First-principles data

[DFT-PBEsol] W2MoSi6 (space group C2/m) (remark: doubtful): electronic DOS in a window of about ±0.2 eV centered on the Fermi energy = 0.088 states/eV per atom
[DFT-PBEsol] Pb3SnTi2O9 (space group Cm, monoclinic): effective mass of electrons = 1.33 m_e
[HSE03] orthorhombic LaYO3 (space group Pnma): theoretical smallest valence-to-conduction band gap at the same k-point = 6.097 eV
[DFT-PBE] Fe2CoPd (space group P4/mmm), -3.6% biaxial strain in the (001) plane: volume = 12.4 A^3/atom
[optB88-vdW] Li2AuGa (space group F-43m) (remark: without LO-TO splitting): highest-frequency Γ mode without LO–TO splitting = 409 cm⁻¹
[DFT-PBEsol] InAl2As2P (space group P3m1): ΔHf = -0.35 eV atom⁻¹
[rev-vdW-DF2] SnReSe4 (space group P3m1): electronic DOS in a window of about ±0.2 eV centered on the Fermi energy = 0.500 states/eV per atom, spin polarization around the Fermi energy = 53.40 %, highest spin moment of any atom = 0.836 μB
[DFT-PBE] indium metal (In) (space group R-3m, rhombohedral): energy relative to bcc = -8.15 meV atom⁻¹
[DFT-PBE] rutile germanium(IV) oxide (space group P4_2/mnm, tetragonal), under biaxial strain of +1% in the (100) plane: lowest zone-centre optic mode frequency (negative when imaginary) = 161.3 cm⁻¹
[DFT-PBE] TiPtSi (space group Pnma, orthorhombic), under biaxial strain of +0.8% in the (001) plane: a-axis length = 6.425 Å, lattice parameter b = 3.847 Å, length of lattice vector c = 7.355 Å, mass density = 9.903 g cm⁻³, avg. NN distance rNN = 2.485 Å, min. Ti–1NN distance = 2.648 Å; vs experiment: TiPtSi (Pnma): a = 6.336, b = 3.802, c = 7.337 Å (powder XRD, on the paper's own axes)
[DFT-r2SCAN] SnPtS4 (space group C2/m), +1% biaxial strain in the (100) plane: theoretical electronic band gap = 0.63 eV
[optB88-vdW] CaAl2Ge2 (space group P-3m1, trigonal): electronic DOS in a window of about ±0.2 eV centered on the Fermi energy = 0.093 states/eV per atom
[DFT-PBEsol] Ti2VC3 (space group I4/mmm, tetragonal): a-axis length = 2.997 Å, length of lattice vector c = 12.68 Å, mass density = 5.330 g cm⁻³, avg. NN distance rNN = 2.087 Å
[PBE+D3] Cu6SnSb (space group Pmm2, orthorhombic): ΔHf = 0.02 eV atom⁻¹
[DFT-PBE] manganese(IV) oxide (MnO2) (space group P4_2nm, tetragonal): volume = 9.4 A^3/atom; vs experiment: MnO2 (P42/mnm): volume = 9.25 Å³/atom (diffraction)
[GW (G₀W₀@LDA)] ZrO2 (space group P42/nmc): theoretical smallest valence-to-conduction band gap at the same k-point = 5.854 eV; vs experiment: ZrO2 (tetragonal, P42/nmc): smallest direct gap = 5.87 eV (film, nanostructure, 5 nm layers in Al2O3 nanolaminate, Al2O3 absorption subtracted, optical transmission and reflection)
[DFT-PBEsol] RuNiSi4 (space group R-3m, rhombohedral), 10 GPa: ΔV/V = -5.205 %
[DFT-PBEsol] ZrNbO4 (space group C2/m, monoclinic): mass density = 5.204 g cm⁻³, avg. NN distance rNN = 2.008 Å, a-axis length = 10.61 Å, lattice parameter b = 4.082 Å, length of lattice vector c = 7.854 Å, interaxial angle β in the conventional cell = 111.4 degrees
[r2SCAN+D3(BJ)] AlBN2 (space group Pmm2, orthorhombic), 3 GPa: effective mass of electrons = 0.46 m_e
[DFT-PBEsol] TiPTe3, ultrathin sheet: electron work function = 4.17 eV
[AM05] GaAlNAs (space group P3m1, trigonal): electronic DOS in a window of about ±0.2 eV centered on the Fermi energy = 0.104 states/eV per atom
[DFT-PBE] TiSiC2 (space group P3m1, trigonal), 9 GPa: ΔV/V = -4.439 %
[PBE+U] K2CoMnF7 (space group Imma, orthorhombic): volume = 15.4 A^3/atom
[DFT-r2SCAN] LuMn6Sn6 (space group P6/mmm, hexagonal), using the LuRe6Sn6 cell parameters: magnetic moment per atom = 1.48 μ_B/atom